r²SCAN run on rhombohedral zinc metasilicate (ZnSiO3) [R3c, no. 161] finished: mean atomic volume = 8.4 Å³ per atom [measured: ZnSiO3 (C2/c): volume = 11.05 Å³/atom (diffraction)]
r2SCAN+SOC run on YAg3P [P4mm] finished: mean atomic volume = 19.7 Å³ per atom
r²SCAN run on trigonal Al7Cu2 [P-31m, no. 162] finished: mean atomic volume = 14.8 Å³ per atom
HSE06 run on cubic PbCd3S4 [Pm-3m, no. 221] finished: mean atomic volume = 21.9 Å³ per atom